* delafossite silver aluminate (R3̄m, no. 166), at p = 3 GPa: PBEsol (remark: without LO-TO splitting) highest-frequency Γ mode without LO–TO splitting 710 1/cm [lab value: AgAlO2 (3-layer polytype, R-3m) at ambient pressure: highest zone-centre phonon = 711 cm⁻¹ (powder, Raman)]
* cubic LiYPdPb (F4̄3m, no. 216): BEEF-vdW (remark: without LO-TO splitting) highest-frequency Γ mode without LO–TO splitting 213 1/cm
* trigonal In₃NAs₂ (P3m1, no. 156), +2% biaxial strain in (101̄0), no Poisson relaxation: PET-MAD-S 1.6 (machine-learned potential) (remark: without LO-TO splitting) highest-frequency Γ mode without LO–TO splitting 487 1/cm
* monoclinic W₂SeS₂Te (Cm, no. 8), uniaxially strained by -0.5% along [001]: r2SCAN+rVV10 (remark: without LO-TO splitting) highest-frequency Γ mode without LO–TO splitting 418 1/cm
* Ta6Cd3Ag (Amm2): r2SCAN (remark: without LO-TO splitting) highest-frequency Γ mode without LO–TO splitting 190 1/cm
* tetragonal ordered Zn₀.₄Hg₀.₆Te (I4̄m2, no. 119): SevenNet-l3i5 (machine-learned potential) (remark: without LO-TO splitting) highest-frequency Γ mode without LO–TO splitting 165 1/cm
* Cs3TaS2Se2 (Fmm2), +2% biaxial strain in the (001) plane, other dimensions held: MACE-MPA-0 (machine-learned potential) (remark: without LO-TO splitting) highest-frequency Γ mode without LO–TO splitting 402 1/cm
* chalcopyrite AgGaS2 (I-42d), +3% biaxial strain in the (110) plane: HSE06 (remark: without LO-TO splitting) highest-frequency Γ mode without LO–TO splitting 349 1/cm [lab value: unstrained AgGaS2 (I-42d): highest zone-centre phonon = 368 cm⁻¹ (a transverse E mode)]
* tetragonal LaBi₂O₄Br (P4/mmm, no. 123): PBEsol (remark: without LO-TO splitting) highest-frequency Γ mode without LO–TO splitting 499 1/cm
* orthorhombic Mg₂Zn₂STe₃ (Pmm2, no. 25): HSE06 (remark: without LO-TO splitting) highest-frequency Γ mode without LO–TO splitting 336 1/cm
* CuAl2-type Ta₂Ni (I4/mcm, no. 140), (100) biaxial strain, ε = +2%: r2SCAN (remark: without LO-TO splitting) highest-frequency Γ mode without LO–TO splitting 317 1/cm
* orthorhombic Mg₅Y (Cmmm, no. 65), +1.2% shear, axes [001] and [100]: r2SCAN (remark: without LO-TO splitting) highest-frequency Γ mode without LO–TO splitting 244 1/cm
* tetragonal ruthenium diselenide (RuSe₂) (P4₂/mnm, no. 136): HSE12s (remark: without LO-TO splitting) highest-frequency Γ mode without LO–TO splitting 296 1/cm
* NiCu2Sn2 (P-6m2): MACE-MPA-0 (machine-learned potential) (remark: without LO-TO splitting) highest-frequency Γ mode without LO–TO splitting 221 1/cm
* monoclinic Na₂BiInS₄ (P2/m, no. 10), constrained to the Na₂BiInSe₄ lattice: SevenNet-0 (machine-learned potential) (remark: without LO-TO splitting) highest-frequency Γ mode without LO–TO splitting 236 1/cm
* hexagonal MoPt (P6̄m2, no. 187), constrained to the MoRu lattice: r2SCAN (remark: without LO-TO splitting) highest-frequency Γ mode without LO–TO splitting 244 1/cm